First-principles data

DFT (PBEsol) predicts that LaZnNiGe2 (space group I-4m2) has a volume of 17.7 Å3/atom.

r²SCANh predicts that AuInO2 (space group R-3m) has a volume of 14.6 Å3/atom.

r2SCAN meta-GGA predicts that Ag4C4N4TeS3 (space group Pm) has a volume of 21.6 Å3/atom.

DFT (PBEsol) gives CaZnGe (space group P-6m2) a volume of 21.3 Å3/atom.

r2SCAN meta-GGA predicts that Ba2Pt2Al (space group R-3m) has a volume of 33.3 Å3/atom.

SevenNet-0 (machine-learned potential) predicts that Y2MnFe3Ge4 (space group C222) has a volume of 16.7 Å3/atom.

HSE06 hybrid DFT gives WO3 (space group P4/nmm) a volume of 13.9 Å3/atom. Experiment gives it a volume of 13.83 Å³/atom (diffraction).

r2SCAN meta-GGA predicts that OsRuFe2P4 (space group Pm) has a volume of 12.4 Å3/atom.